{"formula": "ordered Hf0.25Zr0.75O2", "sg": "I-42m", "xc": "PBEsol", "heat of formation [eV atom⁻¹]": -3.50}
{"formula": "NiAu", "sg": "P4/nmm", "case": "at 8 GPa", "xc": "WC", "magnetic moment per atom [Bohr magnetons per atom]": 0.23}
{"formula": "GaAl2SbP2", "sg": "Cm", "xc": "HSE06", "remark": "doubtful", "m_h* (harmonic average over directions) [m0]": 0.391}
{"formula": "Mg6SnO8", "sg": "Fm-3m", "xc": "PBEsol", "static relative permittivity": 10.3}
{"formula": "Mo2RuNi", "sg": "I4/mmm", "xc": "BLYP", "atomic volume [Å^3/atom]": 14.6}
{"formula": "K2AsBr5", "sg": "C2", "xc": "PBEsol", "atomic volume [Å^3/atom]": 40.1}
{"formula": "CdZn2SeTe2", "sg": "P3m1", "xc": "PBEsol", "heat of formation [eV atom⁻¹]": -0.41}
{"formula": "ScZnGaGe", "sg": "Pmmm", "xc": "mBEEF", "density of states within about 0.2 eV of the Fermi energy [states/eV per atom]": 0.394, "mean carrier speed at the Fermi energy [10⁵ m/s]": 6.750}
{"formula": "CdPbSSe", "sg": "P3m1", "xc": "HISS", "calculated band gap E_g [eV]": 1.50}
{"formula": "ilmenite-type calcium stannate", "observed": "volume 13.29 Å³/atom (diffraction)", "xc": "LDA", "atomic volume [Å^3/atom]": 13.0}
{"formula": "Sn3Se4Te2", "sg": "P-3m1", "case": "ε_[11-20] = -1.6%, uniaxial", "xc": "r2SCAN+D3(BJ)", "a-axis length [Å]": 3.918, "unit-cell parameter c [Å]": 19.24, "ρ_calc [g cm⁻³]": 6.084, "mean distance to the closest neighbouring atom [Å]": 2.765, "min. Sn–1NN distance [Å]": 2.725, "largest Sn–ligand distance in the first coordination shell [Å]": 2.904}
{"formula": "Ca3MgO4", "sg": "Cmmm", "case": "-1.6% uniaxial strain along [001]", "observed": "Ca3MgO4 (alloy, Fm-3m): static permittivity 10 (film, 15 nm, capacitance-voltage)", "xc": "r2SCAN+D3(BJ)", "static relative permittivity": 16.0}
{"formula": "SrCu2Al", "sg": "R-3m", "xc": "HSE06", "incompressibility [GPa]": 52}
{"formula": "ordered Mg0.375Cd0.625S", "sg": "R3m", "xc": "MS-B86bl", "calculated E_g (direct) [eV]": 2.069}
{"formula": "Ca2CdPd2", "sg": "C2/m", "xc": "PBEsol", "atomic volume [Å^3/atom]": 22.0}
{"formula": "Zn5S2SeTe2", "sg": "R3m", "case": "ε_[1-100] = +1.5%, uniaxial", "xc": "HSE06", "a-axis length [Å]": 4.124, "unit-cell parameter c [Å]": 49.91, "ρ_calc [g cm⁻³]": 4.963, "mean distance to the closest neighbouring atom [Å]": 2.456, "min. Te–1NN distance [Å]": 2.585, "largest Te–ligand distance in the first coordination shell [Å]": 2.659}
{"formula": "Mg2Hg4Se5S", "sg": "Cm", "case": "-0.75% biaxial strain in the (100) plane", "xc": "HSE06", "frequency of the lowest Γ-point optical mode (negative values denote imaginary frequencies) [1/cm]": 25.98}
{"formula": "GeSn4SeTe4", "sg": "I4mm", "xc": "r²SCAN", "heat of formation [eV atom⁻¹]": -0.22}
{"formula": "SrCaIr4Ge4", "sg": "Cmmm", "xc": "r²SCAN", "atomic volume [Å^3/atom]": 18.4}
{"formula": "Nb2MoCo", "sg": "P4/mmm", "case": "+3.6% axial strain along [001] at fixed cross-section", "xc": "r2SCAN+rVV10", "density of states within about 0.2 eV of the Fermi energy [states/eV per atom]": 0.654, "mean carrier speed at the Fermi energy [10⁵ m/s]": 3.740, "DOS spin polarization near E_F [%]": 48.37, "maximum local spin moment [Bohr magnetons]": 1.658}
{"formula": "V2GaC", "sg": "R3m", "observed": "V2GaC (P63/mmc): density 6.39 g/cm³ (theoretical density from lattice parameters)", "xc": "r²SCAN", "ρ_calc [g cm⁻³]": 6.485, "mean distance to the closest neighbouring atom [Å]": 2.178, "a-axis length [Å]": 2.899, "unit-cell parameter c [Å]": 19.38, "mean distance between the vanadium site and the 3 closest atoms [Å]": 2.010}
{"formula": "MgLuAlO4", "sg": "Imma", "xc": "r²SCAN", "remark": "without LO-TO splitting", "ω_max(Γ) [1/cm]": 675}
{"formula": "MnO (manganese(II) oxide)", "sg": "P6_3mc", "case": "same cell size and shape as CdO", "xc": "r²SCAN", "frequency of the lowest Γ-point optical mode (negative values denote imaginary frequencies) [1/cm]": 107.8}
{"formula": "In2Ga3BP6", "sg": "Pmm2", "xc": "DD-PBE0+SOC", "calculated E_g (direct) [eV]": 0.936}
{"formula": "In6As5Sb", "sg": "P3m1", "xc": "r²SCAN", "atomic volume [Å^3/atom]": 29.6}
{"formula": "ScInSb2Se2Te4", "sg": "Pm", "xc": "SCAN", "remark": "doubtful: it includes the strain energy of another functional's geometry", "heat of formation [eV atom⁻¹]": -0.56}
{"formula": "ordered Mg0.5Zn0.5O", "sg": "Cmmm", "case": "+1.5% biaxial strain in (001), no Poisson relaxation", "observed": "Mg0.5Zn0.5O (alloy): band gap 4.5 eV (film)", "xc": "r2SCAN0", "calculated band gap E_g [eV]": 4.72}
{"formula": "KLuSe2", "sg": "P-3m1", "case": "+2% (10-10) biaxial strain", "xc": "RS-DDH", "calculated band gap E_g [eV]": 3.29}
{"formula": "AgBS2", "sg": "C2/c", "case": "-3% (001) biaxial strain", "xc": "r2SCAN+D3(BJ)", "remark": "doubtful: it relaxed to a cell whose proportions differ from the given one's by over 8%", "atomic volume [Å^3/atom]": 17.9}
{"formula": "YRu2GeAs", "sg": "I4mm", "xc": "PBEsol", "frequency of the lowest Γ-point optical mode (negative values denote imaginary frequencies) [1/cm]": 120.7}
{"formula": "NbTa2Ge2Si4", "sg": "C222", "xc": "r²SCAN", "heat of formation [eV atom⁻¹]": -0.39}
{"formula": "CoCuAl", "sg": "P4/nmm", "xc": "optB88-vdW", "density of states within about 0.2 eV of the Fermi energy [states/eV per atom]": 0.752, "DOS spin polarization near E_F [%]": -55.32, "maximum local spin moment [Bohr magnetons]": 1.273}